Calculated properties

When the (001) surface of GeLaSc (I4/mmm) is calculated with r2SCAN, the surface formation energy is 0.63 J/m^2.
When Ag$_{5}$CuPd$_{2}$ (P4/mmm) is calculated with r2SCAN, the E$_{form}$ is -0.04 eV/atom.
When B$_{8}$HIr$_{2}$Lu$_{2}$ (Pm) (spin polarisation off) is calculated with r2SCAN, the volume is 9.4 Å3/atom.
When the H interstitial in AgTe$_{2}$Y (P3m1) is calculated with the study of a defect in HSE06 (on r2SCAN's structures), the donor level below the CBM (HSE06) is 1.10 eV, the defect acceptor ionization energy E$_{A}$ − E$_{V}$ calculated with HSE06 is 0.68 eV and the deepest defect level from the nearest band edge (HSE06) is 0.68 eV.
When Au$_{2}$Ba$_{3}$Cu$_{2}$ (Imm2) is calculated with PBE, the volume is 31.1 Å3/atom.
We ran r2SCAN on La3CuGeS7 (P63) and found that its magnetic moment per atom is 0.00 Bohr magnetons per atom.
We ran r2SCAN on the (211) surface of AgPdY$_{2}$ (Fm-3m) and found that its surface formation energy is 1.17 J/m^2.
When Hg$_{2}$O$_{4}$Ti (Fddd) is calculated with HSE06, the calculated min. direct gap is 3.34 eV.
We ran VASP (PBEsol with hybrid band edges) on GaP, doped with 10^18.3 cm⁻³ Zn, grown at 950 °C with anion share 0.33 and 10^−1 bar of hydrogen, annealed at 475 °C and found that its log10 p (cm^-3) is 18.16, its log10 of the number of compensating elementary charges per cm³ is 14.85, its log₁₀ of the solute saturation concentration in cm⁻³ is 19.63 and its dopant chemical potential relative to saturation is -0.499 eV.
When 10^17.2 cm⁻³ Ga-doped silicon grown at a temperature of 850 °C is calculated with VASP (PBEsol with hybrid band edges) (remark: an upper limit), the log10 of the number of compensating elementary charges per cm³ is 12.
We ran r2SCAN+rVV10 on the (001) surface of AuBa$_{2}$IO$_{2}$ (C2/m) and found that its surface formation energy is 0.30 J/m^2.
We ran r2SCAN+rVV10 on BRh$_{3}$Zr (Pm-3m) and found that its calculated density is 9.90 g/cm³, its ΔE vs. competing phases is 44 meV/atom, its energy of cohesion is 6.74 eV/atom and its density of states at the Fermi energy is 0.02 per eV per atom.
When LaMg$_{3}$P$_{3}$ (P6$_{3}$/mmc) is calculated with PBEsol, the calculated density is 3.13 g/cm³.
When ClHSc$_{2}$ (P3m1) (face: (0 0 1)) is calculated with r2SCAN, the Wulff-shape surface energy Σγ_hkl A$_{hkl}$/ΣA_hkl is 0.67 J/m^2, the Wulff area fraction of the main facet family is 28 %, the particle flatness (Wulff model) is 2.23, the Wulff shape elongation is 1, the equilibrium crystal shape (ECS) sphericity Ψ is 0.85 and the formation energy of a 5-nanometer particle is -0.955 eV/atom.
We ran our DFT code (PBEsol) on ZrO2: monoclinic ZrO2 with 2 C and 1 Y added, and 1 Zr removed, in charge state −1, structure 2a2569 and found that its energy referenced to the starting point is 0.15 eV.
We ran VASP (PBE) on a doped AlSb layer (d = 0.65 µm, N = 1·10¹⁵ cm⁻³) (remark: an upper limit) and found that its log₁₀ of the tunnelling current density J$_{t}$ at the breakdown voltage is -20 A/cm².
When Re$_{2}$Si$_{2}$V (P4/mbm) is calculated with r2SCAN, the volume is 13.8 Å3/atom.
We ran VASP (PBEsol) on aluminum-doped 4H-SiC with a doping concentration of 10^20.7 cm⁻³, annealed at 1250 °C after growth at 2200 °C, an anion share of 1 and a hydrogen pressure of 10^−3 bar (remark: hydrogen from H2 or its compound with the anion, whichever gives it the lower chemical potential; in holes, at the solubility limit) and found that its log10 of the maximum achievable doping in cm⁻³ is 20.70.
We ran r2SCAN solubility by mass action in a pair-diffusion simulation on the annealed (1250 °C/0.0016 s) Si stack of 20 nm at 6×10²⁰ P/cm³ over 1×10¹⁸ B/cm³ and found that its active doping level at the surface is 33.1 10¹⁹ cm⁻³.
When AsNiSiZr (P4/nmm) is calculated with r2SCAN, the E$_{form}$ is -0.75 eV/atom.
We ran PET-MAD corrected by r2SCAN, by classical dynamics on perovskite sodium magnesium hydride (element: H, temperature: 600, vacancies: 2) and found that its log₁₀ D*(H) (value or upper bound, 600 K, 2% H vacancies, MD with a DFT-corrected MLIP) is -5.97 cm²/s, its log H-ion conductivity (or upper bound) at 600 K with 2% H vacancies is -0.70 log₁₀ of S/cm and its activation energy for H diffusion with 2% H vacancies from MD with a DFT-corrected potential is 0.25 eV.
When F$_{2}$Ra$_{2}$Te (I4/mmm) is calculated with r2SCAN+rVV10, the volume is 28.6 Å3/atom.
When CsF$_{5}$SnZn (P-1) is calculated with a hybrid's calculation of manganese's light (HSE06 ΔSCF on r2SCAN+U's structure, scaled to measurement), the emission energy E$_{em}$ of Mn²⁺ is 1.95 eV.
We ran PBE barriers and bonds in kinetic Monte Carlo on the Cu overlayer formed on −2%-strained Pd(100) at T = 365 K and F = 0.5 ML s⁻¹ and found that its log10 of the number of islands per cm² is 12.92 and its fraction of the seed layer still exposed at 1 ML is 1.07 %.
We ran r2SCAN+rVV10 on orthorhombic ruthenium diboride and found that its calculated density is 7.61 g/cm³, its ΔE vs. competing phases is -14 meV/atom, its energy of cohesion is 6.74 eV/atom and its density of states at the Fermi energy is 0.18 per eV per atom. In experiments on RuB2 (Pmmn), the density is 7.567 g/cm³ (X-ray).
We ran PBE on L21 GeNi$_{2}$Zn and found that its calculated density is 8.62 g/cm³, its ΔE vs. competing phases is 53 meV/atom, its energy of cohesion is 3.81 eV/atom and its density of states at the Fermi energy is 0.52 per eV per atom.
We ran our DFT code (LDA) on Al-containing Si(001) at +3.5% strain in equilibrium with a reservoir of Sb at Δμ = −0.44 eV and found that its γ is 0.865 J/m^2, its chemical potential Δμ at clearing is -0.960 eV, its averaged surface stress is 0.400 N/m, its distance to the nearest boundary in the phase diagram is 0.47 eV and its segregation energy (E$_{segr}$) is -0.551 eV.
When BrCd (I4/mmm) is calculated with DD-RSH-CAM with spin-orbit coupling, the calculated DD-RSH-CAM direct–fundamental gap difference E$_{g}$,dir − E$_{g}$ is 0.09 eV.
We ran r2SCAN on BaPd$_{2}$Si (Pnma) and found that its volume is 23.2 Å3/atom.
When KPSn (P6$_{3}$mc) is calculated with HSE06, the calculated min. direct gap is 1.53 eV.
We ran PBEsol on F$_{6}$Sr$_{2}$Zn (P2$_{1}$/c) and found that its volume is 14.2 Å3/atom.
When B2 HfRu (Pm-3m) is calculated with PBE, the calculated density is 13.55 g/cm³, the ΔE vs. competing phases is -363 meV/atom, the energy of cohesion is 7.35 eV/atom and the density of states at the Fermi energy is 0.20 per eV per atom.